HSE06 gives Cs-site Ba (Ba_Cs) (site 2 of 2) in Cs3H2F [Immm] (1 out of 27) (remark: doubtful) a substitution energy of 0.2 eV.

SCAN+rVV10 gives the (10-10) surface of CsH [P63/mmc] (14.9 Å film) (remark: doubtful: it includes the strain energy of another functional's geometry) a surface energy of 0.2 J/m².

r2SCAN+D3(BJ) predicts that a neutral In vacancy (site 2 of 4) in In4Ga4SSe7 [Cm] (48-atom cell) (remark: doubtful) has a net spin moment of the cell of 0.125 μB and a largest spin moment on one atom of 0.031 μB.

MACE-MPA-0 (machine-learned potential) gives the (001) face of AgCu4 [C2/m] (d_slab = 4.1 Å) a surface energy of 1.4 J/m².

PET-OMat-S (machine-learned potential) predicts that MnFePtAl3 [I4/mmm] has a formation energy of -0.5 eV per atom.

HSEsol predicts that LiMnO2 (lithium manganese(III) oxide) [Fddd] has a calculated widest gap near the Fermi level of 3.508 eV, a calculated gap between filled and empty levels of 3.508 eV and a largest spin moment on one atom of 3.438 μB. As measured, LiMnO2 (Pmmn) has an ordered moment of 3.69 μB (for Mn, 11 K, neutron powder diffraction).

optPBE-vdW predicts that Ti-site Ta (Ta_Ti) in HfTiMoSi6 [P2] (1 out of 4) (remark: doubtful: it includes the strain energy of another functional's geometry) has a substitution energy of 0.3 eV.

PBEsol predicts that the (001) face of Cs2PbBrI3 [Immm] (d_slab = 9.5 Å) has a calculated band gap of 1.7 eV.

PET-OMat-S (machine-learned potential) predicts that Ir substituting for Ti in Ti2Ag [I4/mmm] (1 in 18) has a substitution energy of -0.4 eV.

MACE-MPA-0 (machine-learned potential) gives MgOsO4 [P2/c] a volume of 11 Å³ per atom.

LDA gives the (311) face of Ir (iridium) (d_slab = 6.9 Å) a density of states within about 0.2 eV of the Fermi level of 1.300 states/eV per atom.

rev-vdW-DF2 predicts that IrCoZn6 [Pmm2] has a density of states within about 0.4 eV of the Fermi level of 0.433 states/eV per atom.

r²SCAN gives YbB6 (ytterbium hexaboride) [Pm-3m] a lattice constant a of 4.110 Å, a density of 5.692 g/cm³, a mean distance to the nearest neighbour of 1.849 Å and a shortest distance between two atoms of 1.653 Å. Measurements on it find a = 4.147 Å (single crystal, nominal composition, not analysed) and a density of 5.556 g/cm³ (300 K, X-ray).

PBEsol gives In-site Ge (Ge_In) (8-fold site) in Sr3Mg2In9 [C2/m] (1 out of 18) a density of states within about 0.4 eV of the Fermi level of 0.389 states/eV per atom.

HSE06 gives a (11-20) film of Co2NiSi3 (about 8 Å thick ({110} on the underlying cubic axes), with Ir for the outermost Co) a calculated band gap of 0.0 eV.

HSE06 predicts that the (11-20) surface of HgSbAs [P3m1] (21.8 Å film) has a calculated band gap of 0.0 eV.

PBEsol gives a thin (010)-oriented layer of Ca2Pt2Cd (approximately 9 Å thick, with Pd on the outermost Pt sites) a density of states within about 0.2 eV of the Fermi level of 0.405 states/eV per atom.

LDA gives a neutral Mg vacancy defect (Vac_Mg) (site 3 of 3) in Mg5HfAu6 [P-1] (24-atom supercell, elemental reference states) (remark: doubtful: it includes the strain energy of another functional's geometry) a formation energy of 2.6 eV.

PBEsol gives Ge5Si [P2_1] a volume of 20 Å³ per atom.

MACE-MPA-0 (machine-learned potential) gives Rh-site Zn (Zn_Rh) in RhPd2Cu5 [Fmmm] (1 out of 4) a substitution energy of -0.8 eV.

WC gives NbV7Pd [Imm2] (remark: doubtful: it includes the strain energy of another functional's geometry) an energy of mixing from Nb8Pd and V8Pd in the I4/mmm structure of 15.78 meV/atom.

PBEsol gives the (101) face of Ti3Ni2 [P4/mmm] (d_slab = 8.7 Å) a magnetic moment of 0.1 μB per atom.

r²SCAN predicts that Nb2IrPd [P4/mmm] has a calculated band gap of 0.0 eV.

r²SCAN gives P-site Te (Te_P) in a sheet of RhPCl2 (1 out of 9) a substitution energy of 1.7 eV.

r²SCAN gives full-Heusler TiRu2Si (remark: doubtful: the gap is so narrow that the bands may be crossed or inverted) a calculated band gap of 0.1 eV. In experiments on TiRu2Si (Fm-3m), the band gap is 0.24 eV (polycrystal).

HISS gives the (110) face of ZrAg5 [C2/m] (d_slab = 11.0 Å) a calculated band gap of 0.0 eV.

r²SCAN gives a neutral Ag interstitial (Ag_i) in 4H-silicon carbide (72-atom supercell, elemental reference states) a formation energy of 11.3 eV.

MACE-MPA-0 (machine-learned potential) gives Mo2CoB2 [Immm] a formation energy of -0.5 eV per atom.

r²SCAN predicts that the (010) face of PtPdSi [Amm2] (d_slab = 14.9 Å) (remark: doubtful: the cells may differ in a second way, such as a distortion that only some of them made, so their differences needn't come from the stated change) has a surface energy of 1.8 J/m².

r²SCAN predicts that a (010) film of CaMg5Sn6 (about 14 Å thick ({110} on the underlying tetragonal axes), with Li for the outermost Mg) (remark: doubtful) has a work function of 3.6 eV.

r²SCAN predicts that the (100) face of Fe5Rh [C2/m] (d_slab = 17.2 Å) has a density of states within about 0.2 eV of the Fermi level of 0.507 states/eV per atom, a spin polarisation near the Fermi level of -52.41 % and a largest spin moment on one atom of 3.275 μB.

BEEF-vdW predicts that Li-site Se (Se_Li) in α-lithium oxide (1 out of 16) (remark: doubtful: it includes the strain energy of another functional's geometry) has a substitution energy of 5.3 eV.